Q: What does HSE06 give for a two-dimensional crystal of SnSc₂Te₄?
A: The calculated smallest direct gap is 1.557 eV.

Q: What does HSEsol give for fluorite TiO₂ (Fm-3m, cubic)?
A: The calculated smallest direct gap is 3.308 eV.
Experimentally, TiO2 (anatase, I41/amd) has a smallest direct gap of 3.98 eV (experiment quoted from earlier work).

Task: estimate the HSE06 result for B4 MgO (+3% (11-20) biaxial strain, out-of-plane dimension fixed).
Answer: calculated smallest direct gap 4.806 eV
Experimentally, unstrained MgO (Fm-3m) has a band gap of 7.7 eV (direct, optical).

Task: estimate the PBEsol result for tetragonal ScNbO₄ (P-4m2, tetragonal).
Answer: calculated smallest direct gap 2.134 eV
As measured, ScNbO4 (monoclinic wolframite-type, P2/c) has a band gap of 4.8 eV (powder, UV-vis diffuse reflectance).